First-principles data

LDA run on orthorhombic PdAuSn8(100) surface (space group C222), 6.6 Å thin film finished: work function = 4.08 eV
HSE06 run on BiSb3Se4Te2, Br substituting for Se (site 4 of 4) in a sheet, 1 in 8 (remark: doubtful) finished: work function = 4.52 eV
PBE run on CoCuAl2 (space group Cmme), (110) surface, 8.5 Å film finished: work function = 4.66 eV
RPBE run on NbW2S3Se3, 2D slab finished: work function = 5.34 eV
rev-vdW-DF2 run on VBr3 (space group R-3), sheet, 2 layers finished: work function = 5.73 eV
r2SCAN run on rhombohedral SrCu2Ga(11-20) surface (space group R-3m), 6.3 Å thin film finished: work function = 3.49 eV
revPBE+D3(BJ) run on SnO (tin monoxide), point defect In(Sn) in a sheet, 25% In substitution finished: work function = 4.28 eV
r2SCAN run on TaW (space group C2/m), (100) surface, 11.2 Å film finished: work function = 4.04 eV
PBE run on orthorhombic W2Mo(001) surface (space group Fmmm), 6.7 Å thin film finished: work function = 4.86 eV
PBEsol run on B20 nickel monosilicide(001) surface (space group P2_13), 4.5 Å thin film finished: work function = 4.81 eV; vs lab value: NiSi (Pnma): work function 4.82 eV
r2SCAN run on C (carbon), point defect P(C) in a sheet, 2.08% P substitution (remark: doubtful) finished: work function = 4.28 eV
PBE+D3(BJ) run on hexagonal TaSe2 (tantalum diselenide) (space group P6_3/mmc), 2D slab, 4 monolayers finished: work function = 5.42 eV; vs lab value: TaSe2 (P63/mmc): work function 5.5 eV (film, 4 layers, in-situ ultraviolet photoemission)